First-principles data

Pt2Pd3Ge2Si3 (P3m1) by GGA-PBEsol => density of states N(E) averaged over approximately EF ± 0.2 eV 0.398 states/eV per atom
hexagonal FeGe (P6/mmm), shear strain of +3.6% between the [0001] and [1-100] directions by GGA-PBE => density of states N(E) averaged over approximately EF ± 0.2 eV 0.705 states/eV per atom, spin polarisation of the electronic states near the Fermi level -41.95 %, maximum local spin moment 1.537 μB [experiment: unstrained FeGe (hexagonal, P6/mmm): ordered moment = 1.67 μB (for Fe, 4.2 K)]
NaInSe2 (R-3m), uniaxial strain ∥ [1-100]: +2.4% by GGA-PBEsol => theoretical Eg^dir 1.131 eV
InAlPSb (P3m1), biaxially strained by +2% in the (10-10) plane by r²SCAN => density of states N(E) averaged over approximately EF ± 0.2 eV 0.050 states/eV per atom
β-Li2SO4 (P2_1/c), uniaxial strain ∥ [010]: -2% by RPBE => volume per atom 13.0 Å³ per atom [experiment: unstrained Li2SO4 (P21/c): volume = 11.70 Å³/atom (diffraction)]
calcite-type ZnCO3, 20 GPa by GGA-PBEsol => theoretical band gap Eg 3.76 eV
Bi5Sb3Se12 (Pm) by MACE-MPA-0+D3(BJ) (machine-learned potential) => K0 34 GPa
ordered Ge1.5Si1.5N4 (Pm), [100] axis strained by +1%, remaining dimensions unchanged by GGA-PBE => nearest-neighbor distance averaged over all atoms 1.785 angstrom, minimum first-shell coordination distance d_min of Si 1.746 angstrom, longest Si bond length in the first coordination shell 1.798 angstrom
NbTa (Pm-3m) by rVV10 (remark: without LO-TO splitting) => highest Γ-point phonon frequency 194 cm-1
TiWAgCu (P4mm) by GGA-PBEsol => theoretical band gap Eg 0.00 eV
Ga3Sb2As (P3m1) by GGA-PBE => density of states N(E) averaged over approximately EF ± 0.2 eV 0.031 states/eV per atom
Pb2OSe (P-4m2) by rVV10 (remark: without LO-TO splitting) => highest Γ-point phonon frequency 157 cm-1
ordered MoS1.75Se0.25 (P3m1), biaxially strained by -1.5% in the (0001) plane by LDA => conduction-band effective mass 0.54 mₑ
Zn2GeSiN4 (P2_1) by GGA-PBEsol => conduction-band effective mass 0.26 mₑ
Mg3Zn5S4Se4 (Pm), uniaxial strain ∥ [010]: -0.75% by HSE06@PBE => theoretical band gap Eg 2.91 eV
LiBiHfZrO6 (F-43m), 9 GPa by GGA-PBEsol => volume per atom 12.9 Å³ per atom
Cr4V2O13 (Fmmm) by r²SCAN => maximum local spin moment 2.210 μB
V3GeSe8, nanosheet, biaxial strain ε∥ = +2.4% by LDA => maximum local spin moment 0.003 μB
Cs2HgTe2 (Pbam), lattice parameters set to Cs2HgSe2 values by GGA-PBEsol (remark: without LO-TO splitting) => highest Γ-point phonon frequency 216 cm-1
Hf6C5N (C2/m) by PET-OMat-S (machine-learned potential) => wavenumber of the lowest-lying optical phonon at the Brillouin zone centre (negative if imaginary) 121.3 cm-1
FePtNi2 (Pmmm) by SevenNet-l3i5 (machine-learned potential) => wavenumber of the lowest-lying optical phonon at the Brillouin zone centre (negative if imaginary) 77.15 cm-1
HfZr2N3 (P2/m), -0.75% biaxial strain in the (001) plane by GGA-PBEsol => density of states N(E) averaged over approximately EF ± 0.4 eV 0.314 states/eV per atom
rock-salt LiCl (Fm-3m), -2% uniaxial strain along [111] by r²SCAN (remark: doubtful) => volume per atom 16.6 Å³ per atom [experiment: unstrained LiCl (Fm-3m): volume = 17.00 Å³/atom (diffraction)]
GaAl2As3 (I-4m2) by GGA-PBEsol => wavenumber of the lowest-lying optical phonon at the Brillouin zone centre (negative if imaginary) 77.86 cm-1